With hybrid DFT (HSE06), we obtain for Sb5B24O2N22Br6F (P1) a theoretical band gap of 0.84 eV.
With hybrid DFT (HSE06), we obtain for tetragonal Al₂CrLa₂O₉Sr (I4/mmm) a theoretical band gap of 2.09 eV.
With DFT-PBEsol, we obtain for hexagonal BSTi₂ (P6₃/mmc) a theoretical band gap of 0.00 eV.
Calculations on monoclinic LuO₆RbWZn (P2₁) with r2SCANh yield a theoretical band gap of 4.62 eV.
Calculations on trigonal Mn₆Si₂Ti₃Zr (P3m1) with DFT (r2SCAN) yield a theoretical band gap of 0.00 eV.
With DFT (r2SCAN), we obtain for Hf2MnCo (Fm-3m) a theoretical band gap of 0.00 eV.
Calculations on cubic As₂Te₃ (I2₁3) with hybrid DFT (HSE06) yield a theoretical band gap of 1.92 eV. Experimentally, As2Te3 (C2/m) has a band gap of 1.0 eV (298 K).
With r2SCAN+rVV10, we obtain for monoclinic CoNi₃Te₈V₄ (Pm) a theoretical band gap of 0.00 eV.
With GW (G₀W₀@r2SCAN), we obtain for orthorhombic Al₃F₇O (Cmcm) a theoretical band gap of 11.64 eV.
Calculations on monoclinic AcBi₂Na₃S₂Se₄ (C2/m) with DFT (r2SCAN) yield a theoretical band gap of 2.47 eV.
With hybrid DFT (HSE06), we obtain for triclinic Al₄F₂₂H₈N₂Rb₃Ta (P1) a theoretical band gap of 6.37 eV.
Calculations on triclinic Br₆CCs₇N (P1) with DFT (r2SCAN) yield a theoretical band gap of 5.27 eV.
With DFT (r2SCAN), we obtain for Be2PCl (I-42d) a theoretical band gap of 2.77 eV.
Calculations on CaAuInO4 (C2/c) with DFT (r2SCAN) yield a theoretical band gap of 2.06 eV.
With DD-r2SCANH with spin-orbit coupling, we obtain for triclinic Cs₁₀Pb₅Rb₂S₄Sn₃Ti (P1) a theoretical band gap of 1.47 eV.
With hybrid DFT (HSE06), we obtain for monoclinic Ca₂O₆ReTi (P2₁/c) a theoretical band gap of 1.43 eV.
Calculations on cubic Al₂MgSe₄ (Fd3̄m) with hybrid DFT (HSE06) yield a theoretical band gap of 2.57 eV.
With DFT (r2SCAN), we obtain for tetragonal C₂Mn₄V₅ (I4/mmm) a theoretical band gap of 0.00 eV.
Calculations on SnS (P213) with hybrid DFT (HSE06) yield a theoretical band gap of 2.11 eV. In experiments on SnS (orthorhombic, Pnma), the band gap is 1.07 eV (ceramic).
Calculations on HgZnAs2 (P42/m) with DFT (r2SCAN) yield a theoretical band gap of 0.53 eV.
With hybrid DFT (HSE06), we obtain for monoclinic Ca₂O₇Os₂ (C2) a theoretical band gap of 1.68 eV. Experimentally, Ca2O7Os2 (weberite, orthorhombic, Imma) has a band gap of 0.24 eV (20 K, optical reflectance).
With HSEsol, we obtain for 2H-Ge a theoretical band gap of 0.39 eV.
With DFT (r2SCAN), we obtain for tetragonal FeIrTi₂ (P4/mmm) a theoretical band gap of 0.00 eV.
With hybrid DFT (HSE06), we obtain for monoclinic CaMnP₂Zn (P2₁/m) a theoretical band gap of 1.22 eV.